According to r²SCAN, YScIn$_{2}$N$_{4}$ (C2/m) has a shortest distance from In to its first shell of neighbours of 2.299 Å and a longest distance from In to its first shell of neighbours of 2.430 Å.
According to r²SCAN, silver lanthanum double molybdate (I$\bar{4}$) (biaxially strained by +1.5% in the (001) plane) has a lattice constant a of 5.452 Å, a lattice constant c of 11.42 Å, a density of 5.543 g/cm³, a mean distance to the nearest neighbour of 1.899 Å, a shortest distance from O to its first shell of neighbours of 1.777 Å and a longest distance from O to its first shell of neighbours of 1.780 Å.
At the r²SCAN level, CaGeO (P4/nmm) shows a density of states within about 0.2 eV of the Fermi level of 0.203 states/eV per atom, a Drude plasma energy (mean over directions) of 6.537 eV, a Drude plasma energy (in the basal plane) of 7.989 eV, a Drude plasma energy (along c) of 0.731 eV, a resistivity times mean free path, ρλ (mean over directions) of 13.78 10⁻¹⁶ Ω m² and a resistivity times mean free path, ρλ (in the basal plane) of 9.239 10⁻¹⁶ Ω m².
At the GGA-PBEsol level, Cs$_{3}$YNb$_{2}$O$_{8}$ (P$\bar{3}$m1) (remark: doubtful) shows a hole mass (harmonic mean over directions) of 3.259 m_e.
According to HSE06, Hf$_{2}$V$_{3}$Pt (R$\bar{3}$m) (uniaxial [0001] strain of +1.5%, laterally clamped) has a density of states within about 0.2 eV of the Fermi level of 0.598 states/eV per atom, an energy relative to the unstrained cell of 3.730 meV/atom and a uniaxial stress, positive in tension of 4.910 GPa.
At the HSE06 level, Pd$_{6}$Au$_{2}$Mg$_{3}$Cd (I4mm) (constrained to the Pd$_{6}$Au$_{2}$Zn$_{3}$Cd lattice) shows a calculated band gap of 0.00 eV.
At the GGA-PBEsol level, BaMgSbF (P4/nmm) shows an energy of formation of -1.99 eV/atom.
At the r²SCAN level, SrZn$_{2}$PtGe (I4mm) shows an energy of formation of -0.63 eV/atom.
According to GGA-PBEsol, YCuAu$_{2}$ (P4/mmm) has a lowest optical phonon at the zone centre (negative if imaginary) of 39.55 cm⁻¹.
At the rVV10 level, Ta5Zn (P-62m) (remark: doubtful: it includes the strain energy of another functional's geometry) shows an energy of formation of 0.26 eV/atom.
According to optB88-vdW, Ir$_{3}$InAl$_{2}$ (P4/mmm) has a calculated band gap of 0.00 eV.
At the RS-DDH level, CdZn$_{3}$S$_{4}$ (R3m) shows a calculated smallest direct gap of 2.898 eV. Experiment gives Cd0.25Zn0.75S (alloy, P63mc) a band gap of 3.2 eV (film, optical absorption).
At the HSEsol+SOC level, TaZn$_{3}$ (P4/mmm) shows a density of states within about 0.2 eV of the Fermi level of 0.201 states/eV per atom.
According to PET-OMAD-S (machine-learned potential), Sn4TeSeS6 (R3m) has a volume of 24.4 Å³/atom.
At the GGA-PBEsol level, TaRu$_{5}$ (P$\bar{6}$2m) shows a density of states within about 0.2 eV of the Fermi level of 1.033 states/eV per atom, a Drude plasma energy (mean over directions) of 5.091 eV, a Drude plasma energy (in the basal plane) of 4.838 eV, a Drude plasma energy (along c) of 5.564 eV, a resistivity times mean free path, ρλ (mean over directions) of 7.336 10⁻¹⁶ Ω m² and a resistivity times mean free path, ρλ (in the basal plane) of 8.074 10⁻¹⁶ Ω m².
According to PET-OMAD-S+D3(BJ) (machine-learned potential), TiSi2C3 (P3m1) has an energy of formation of -0.17 eV/atom.
According to r²SCAN, V$_{3}$NbRu$_{2}$ (P4/mmm) has a volume of 14.1 Å³/atom.
According to AM05, In2GaAlN4 (I-4) has a calculated band gap of 1.07 eV.
According to GGA-PBEsol, SrSnC (P4/nmm) has a lowest optical phonon at the zone centre (negative if imaginary) of 79.58 cm⁻¹, a resistivity from phonons at 300 K (in the basal plane) of 34.30 μΩ cm, a resistivity from phonons at 300 K (along c) of 42.53 μΩ cm, an electron-phonon coupling constant λ of 0.207 and an electrons' mean free path at 300 K of 9.224 nm.
According to GGA-PBEsol, Cd2PbZnSe4 (I-42m) has a volume of 28.8 Å³/atom.
According to GGA-PBEsol, InAl$_{4}$Sb$_{5}$ (Imm2) (biaxially strained by +3% in the (001) plane, cell otherwise fixed) (remark: without LO-TO splitting) has a top optical phonon of 292 cm-1.
At the PET-OMat-S (machine-learned potential) level, Ag$_{4}$Pb$_{2}$S$_{2}$Te$_{3}$Se (P1) (remark: without LO-TO splitting) shows a top optical phonon of 217 cm-1.
At the PET-OMat-S (machine-learned potential) level, Ti$_{4}$N (Pm$\bar{3}$m) shows an energy of formation of -0.78 eV/atom.
At the AM05 level, TaRuFe$_{4}$ (F$\bar{4}$3m) (remark: doubtful: it includes the strain energy of another functional's geometry) shows an energy of formation of -0.06 eV/atom.
According to r²SCAN, SnGeMnTe$_{4}$ (Cm) has a density of states within about 0.4 eV of the Fermi level of 0.360 states/eV per atom, a spin polarisation near the Fermi level of 11.10 %, a highest zone-centre vibration of the computed cell of 201.7 cm⁻¹, a largest spin moment on one atom of 4.236 μB and an energy of mixing from Sn2MnTe4 and Ge2MnTe4 in the C2/m structure of 0.854 meV/atom.
At the HSE06 level, Sc2SnP (Cmcm) (remark: without LO-TO splitting) shows a top optical phonon of 375 cm-1.
According to HSE06+D3(BJ), InSbS$_{3}$ (Cmc2$_{1}$) has a calculated band gap of 1.02 eV.
According to LDA, KLi$_{2}$AsS$_{4}$ (I$\bar{4}$2m) has a mean electron mass of 0.50 m_e.
At the rVV10+SOC level, Ba$_{2}$HfS$_{2}$Se$_{2}$ (I4/mmm) (biaxially strained by -1.2% in the (001) plane) (remark: without LO-TO splitting) shows a top optical phonon of 366 cm-1.
At the GGA-PBEsol level, K$_{2}$ScBiTe$_{4}$ (P2/m) shows a bulk modulus of 30 GPa.
At the PET-OMat-S (machine-learned potential) level, Mn$_{3}$Co (Pm$\bar{3}$m) shows an energy of formation of -0.08 eV/atom.
At the r²SCAN level, Ta$_{2}$IrCo$_{3}$ (R$\bar{3}$m) (remark: doubtful: the cells may be in different spin or electronic states, so their differences needn't come from the stated change) shows an energy of formation of -0.27 eV/atom.